Calculated properties

At the DFT-PBEsol level, ZnPb₃SSe₃ in Amm2, no. 38 (remark: doubtful: the gap is so narrow that the bands may be inverted) shows a reciprocal of the direction-averaged inverse hole effective mass of 0.198 mₑ. According to WC, In₂NaI₂Cl in C2/c, no. 15 (remark: doubtful: it includes the strain energy of another functional's geometry) has a ΔHf of -0.9 eV/atom. According to HSE06+D3, SiF4 in I-43m (at 4 GPa) has a calculated energy band gap of 10.4 eV. According to DFT-r2SCAN, ordered Mg₀.₅Zn₀.₅Te in I4̄2d, no. 122 (biaxially strained by +0.5% in the (110) plane) has a minimum optical phonon frequency ω_min at the Γ point (imaginary modes negative) of 57.85 1/cm. At the DFT-HSE06 level, VSiC₂ in Pmn2₁, no. 31 (remark: doubtful: it includes the strain energy of another functional's geometry) shows a ΔHf of 0.1 eV/atom. According to DFT-PBEsol, PtPd₃Co₄ in I4/mmm, no. 139 has a ν_VRH of 0.293, an aggregate compressional wave velocity VP of 5.454 km s⁻¹, a vt (polycrystal) of 2.952 km s⁻¹ and a ΘD (elastic) of 419.8 K. At the optB88-vdW level, RuAu₂Br₆ in R3̄, no. 148 (in the Ag₂RuBr₆ lattice) shows a net magnetic moment μ of 0.1 μB per atom. According to TASK, B₃As₂Sb in Imm2, no. 44 (biaxially strained by +2.4% in the (010) plane) has a calculated energy band gap of 1.3 eV. At the MACE-MPA-0 (machine-learned potential) level, AlZn₂SrSi in C2, no. 5 shows a mean atomic volume of 20 Å³/atom. According to DFT-r2SCAN, Sn3O4 in Pbam has a calculated energy band gap of 1.3 eV. In experiments on Sn3O4 (phase not stated), the band gap is 2.9 eV (approximate value). According to evGW0@r2SCAN, Au₃Rb₂CsP₂ in R3̄m, no. 166 has a calculated energy band gap of 2.0 eV. At the PET-OMat-S (machine-learned potential) level, CuGeBi in P3m1, no. 156 shows a c44 of 4.07 GPa and a ν_VRH of 0.386. According to LAK, SnNi₃N in Pm3̄m, no. 221 (biaxially strained by +1.5% in the (111) plane) has a mean atomic volume of 12 Å³/atom. According to DFT-HSE06, Bi2Ti4O11 in C2/m has a ΔHf of -2.6 eV/atom. According to rVV10, Bi₂BaSe₄ in R3̄m, no. 166 has a ΔHf of -0.8 eV/atom. According to DFT-r2SCAN, AuCrZr₂ in Fm3̄m, no. 225 (remark: doubtful: a missing or small moment may come from starting with too little spin, or none) has a mean atomic volume of 18 Å³/atom. According to DFT-HSE06, Sn₅SSe₃Te in R3m, no. 160 (remark: doubtful: it includes the strain energy of another functional's geometry) has a ΔHf of -0.4 eV/atom. According to DFT-PBEsol, BiSbNb₂O₈ in I4̄, no. 82 has a reciprocal of the direction-averaged inverse hole effective mass of 1.575 mₑ and a frequency of the highest optical mode at Γ in the computed cell of 759.7 1/cm. At the DFT-PBEsol level, AlLiSe₂ in P4̄m2, no. 115 shows an isotropic shear modulus μ (Hill approximation) of 16.83 GPa, a Hill Young's modulus EH of 44.57 GPa, a c11 of 91.29 GPa, a c12 of 13.94 GPa and a c13 of 29.37 GPa. According to DFT (LDA), W₂MoNb₂Al in C2/m, no. 12 (remark: doubtful: it includes the strain energy of another functional's geometry) has a formation energy referenced to the Cmmm phases of AlNb₂Mo₃ and AlNb₂W₃ of 9.668 meV/atom. At the PET-OMat-S+D3(BJ) (machine-learned potential) level, ScPS2Se2 in C2 shows a mean atomic volume of 23 Å³/atom. According to r2SCAN+rVV10, MoSnSSe3 in P3m1 (at 1.5 GPa) has a cell parameter a of 3.572 Å, a unit-cell parameter c of 11.84 Å, a mass per unit volume of 6.141 g/cc, a mean nearest-neighbour (NN) spacing of 2.572 Å and a mean bond length between the Mo site and its 6 nearest neighbours of 2.525 Å. According to DFT-PBEsol, In₂Cu₃ in P3̄m1, no. 164 has a calculated energy band gap of 0.0 eV. According to DFT-r2SCAN, MoHfN₂ in Pmma, no. 51 has a cell parameter a of 5.557 Å, a b-axis length of 2.988 Å, a unit-cell parameter c of 5.187 Å, a mass per unit volume of 11.66 g/cc and a mean nearest-neighbour (NN) spacing of 2.210 Å. According to DFT-r2SCAN, AlTa₂TiC₂ in P6₃/mmc, no. 194 has a density of states within about 0.4 eV of the Fermi energy of 0.267 states/eV per atom. According to evGW@r2SCAN, Sr3Ga3Ge2SbO14 in P321 (+3% biaxial strain in the (0001) plane) has a calculated minimum vertical band gap of 6.102 eV. At the vdW-DF-cx level, Ge₂Se₃ in R3̄m, no. 166 shows a density of states within about 0.2 eV of the Fermi energy of 0.470 states/eV per atom. According to DFT-HSE06, hcp In has a mean atomic volume of 26 Å³/atom. Experiment gives In (I4/mmm) a volume of 26.14 Å³/atom (diffraction). According to r2SCAN+SOC, MoTi₂GeSi₅ in C2, no. 5 has a mean atomic volume of 14 Å³/atom. According to DFT-r2SCAN, Co₄La₂Ge₃As in Amm2, no. 38 (remark: without LO-TO splitting) has a highest phonon wavenumber at q = 0 (without LO–TO splitting) of 272 1/cm. According to DFT-r2SCAN, BaBiAs in P21/m (remark: doubtful: the k-mesh, or the interpolation on it, may be too coarse) has a mean nearest-neighbour (NN) spacing of 3.027 Å, a cell parameter a of 4.727 Å, a b-axis length of 4.403 Å and a unit-cell parameter c of 10.08 Å. According to DD-RSH-CAM, Zn₃Hg₂S₄Se in Imm2, no. 44 has a calculated energy band gap of 1.8 eV.